Simulation summary

[r²SCAN] LaCu₂Sn₂ (space group P4/nmm), +3% uniaxial deformation along [001]: lattice parameter a = 4.448 Å, lattice parameter c = 10.96 Å, theoretical density = 7.710 g/cm^3, average nearest-neighbor distance = 2.773 Å, min. La–1NN distance = 3.381 Å, longest La bond length in the first coordination shell = 3.620 Å; vs measured: unstrained LaCu2Sn2 (P4/nmm): a = 4.464, c = 10.509 Å (diffraction)